Th₆PtAu₂ (space group P6̄2m, hexagonal) by DFT (r2SCAN) -> formation energy -0.56 eV per atom
Sc₃NiC₄ (space group Immm, orthorhombic) by r²SCAN+rVV10 -> spin polarisation of the current, negative for the minority spin 0.0 %, root-mean-square Fermi velocity 3.74 10⁵ m/s, lowest plasma frequency of any direction 1.62 eV, resistivity times mean free path 27.8 10⁻¹⁶ Ω m², resistivity times mean free path, along the best axis 18.7 10⁻¹⁶ Ω m², resistivity times mean free path, along the worst axis 60.2 10⁻¹⁶ Ω m²
Ag₂IrBr₆ (space group P3̄1m, trigonal) by r²SCAN, from the optical spectrum -> plasma energy of the free electrons 1.68 eV
BaPtZn₂ (space group Cmcm, orthorhombic) by DFT (r2SCAN) -> volume 23.4 Å³ per atom
lanthanum diselenide (LaSe₂) (space group P2₁/c, monoclinic) by r²SCAN+rVV10 -> volume 26.0 Å³ per atom
LuBi₂O₄Cl (space group P4/mmm, tetragonal) by r²SCAN+rVV10 -> frequency of ²⁰⁹Bi's highest NQR line 47.76 MHz
VMn₂B₄ (space group Immm, orthorhombic) by DFT (r2SCAN) -> calculated band gap 0.00 eV
Ta₂BeSi (space group Amm2, orthorhombic), wavelength: 633, thickness: 10 by DFT-PBEsol -> least plasma energy over polarisations 3.64 eV, ratio of the second-greatest to the greatest of the three principal plasma energies 0.93, reflectance at 633 nm 53 %, plasmonic quality −ε1/ε2 at 633 nm 0.00, lightness L* 77, redness a* 1
lead sulfate (PbSO₄) (space group Cmcm, orthorhombic) by DFT (r2SCAN) -> energy above competing phases 11 meV/atom
rock-salt YSb (space group Fm-3m) by r²SCAN+rVV10 -> volume 29.6 Å³ per atom; vs expt.: volume 29.28 Å³/atom (diffraction)
Li₄Zn₇Ge₃P₁₀ (space group C2, monoclinic) by r²SCAN+rVV10 -> formation energy -0.42 eV per atom
TaRuRh2 (space group P4/mmm) by DFT (r2SCAN) -> formation energy -0.50 eV per atom
ScIrHCl (space group Cmcm, orthorhombic) by r²SCAN+rVV10 -> calculated band gap 0.00 eV
ZrCuSn (space group F4̄3m, cubic) by DFT-PBE -> formation energy -0.30 eV per atom
Ra3PbO (space group Pm-3m) by DFT (r2SCAN) -> magnetic moment 0.00 μB per atom
Sc₃Zr₂S₄ (space group P3̄m1, trigonal) by DFT (r2SCAN) -> volume 18.6 Å³ per atom
SrRh₂P₂ (space group I4/mmm, tetragonal) by DFT (r2SCAN) -> width of the hyperbolic range of photon energy 0.00 eV, chroma C* 6, lightness L* 69, redness a* 5, yellowness b* 3, least plasma energy over polarisations 3.91 eV
mercury(II) metavanadate (HgV₂O₆) (space group C2/m, monoclinic) by r²SCAN, of the electrons alone, at long wavelengths -> refractive index 2.233, birefringence 0.236
BaSrHg (space group I4mm, tetragonal) by DFT (r2SCAN) -> formation energy -0.42 eV per atom
Sn₆As₂P₃S (space group Cmmm, orthorhombic) by DFT (r2SCAN) -> logarithmic mean energy of the phonons that couple in r2SCAN 13.4 meV, London penetration depth without defects in r2SCAN 41 nm, coherence length without defects in r2SCAN 116 nm, spread of the superconducting gap over the Fermi surface in r2SCAN 32 %, product of λ and the phonons' mean square energy in r2SCAN 225 meV²
RaSrAs2 (space group P-6m2) by r²SCAN+rVV10 -> density 5.50 g/cm³, energy above competing phases 7 meV/atom, cohesive energy 3.65 eV/atom
NbZn₂Ga (space group I4/mmm, tetragonal) by DFT (r2SCAN) -> formation energy -0.12 eV per atom
ErS (space group Fm-3m) by DFT (r2SCAN) -> density 8.22 g/cm³, states at Fermi level 0.41 per eV per atom; vs expt.: density 8.38 g/cm³
TaNbTe₆ (space group Pm, monoclinic) by r²SCAN+rVV10 -> density 7.71 g/cm³, energy above competing phases 66 meV/atom, cohesive energy 4.10 eV/atom, states at Fermi level 0.31 per eV per atom